Calculated properties

PBEsol gives Ta2Al3 [C2/m] an E$_f$ of -0.2 eV/atom. In the lab, Ta2Al3 (phase not stated) shows a formation enthalpy of -0.196 eV/atom (298 K, Knudsen effusion mass spectrometry).
r2SCAN-L gives WVBC [Pmm2] (superlattice with a 2 + 2 repeat) a DOS near E$_F$ (about ±0.4 eV) of 0.472 states/eV per atom.
optPBE-vdW gives AlOs$_4$ [I4/m] an E$_f$ of 0.1 eV/atom.
r2SCAN predicts that Al$_2$CoTi$_2$ [I4mm] has a DOS near E$_F$ (about ±0.4 eV) of 0.749 states/eV per atom.
PBEsol gives Co$_2$Pt$_4$WMo [Amm2] (superlattice with a 1 + 1 repeat) a net magnetic moment μ of 0.1 Bohr magnetons per atom.
PET-OMAD-S (machine-learned potential) predicts that A15 PtV$_3$ has an average volume per atom of 13 Å^3/atom. Experiment gives it a volume of 13.89 Å³/atom (diffraction).
HSE06 gives Zr$_2$Cu$_2$AgNaS$_6$ [C2/m] (superlattice with a 2 + 2 repeat) a calculated E$_{gap}$ of 1.4 eV.
LC-ωPBE predicts that Sr2SiGeO6 [P4/mmm] (1 + 1 superlattice) has a median energy of optical transitions of 18.97 eV.